Simulation summary

crystal	symmetry	case	expt.	method	remark	average volume per atom [A^3/atom]
PbSn2Si5	Pm, no. 6	-	-	SevenNet-0 (machine-learned potential)	-	26.6
NbSnTe4	P-6m2, no. 187	at 4 GPa	-	rev-vdW-DF2	-	26.4
ordered ZnGe0.5Si0.5N2	P21, no. 4	+1.5% biaxial strain in the (001) plane	-	PBEsol	-	11.0
δ-Al3Pd2	-	-	-	PBE	-	16.4
Mg4SnSiO8	P2/m	-	-	PBEsol	-	10.1
Sn3HfO8	P2	-	-	PBEsol	-	12.0
ordered Sn0.25Ge0.5Si0.25O2	C2, no. 5	-	-	PBE	-	16.4
SnCuNi2	F-43m, no. 216	at 4.5 GPa	SnCuNi2 (Fm-3m) at ambient pressure: volume 13.05 Å³/atom (diffraction)	r²SCAN	-	12.7
GeSnO3	Amm2, no. 38	-	-	SevenNet-0 (machine-learned potential)	-	14.1
Cu2SiO4	I-42m, no. 121	-	-	r²SCAN	not the ground state	11.4
tetragonal barium tetrafluorostannate	-	-2.4% biaxial strain in the (001) plane	-	PBE+D3(BJ)	-	17.2
NaCl-type cadmium selenide	-	+1.2% uniaxial strain along [111]	unstrained CdSe (P63mc): volume 28.05 Å³/atom (diffraction)	PET-OMat-S (machine-learned potential)	-	23.9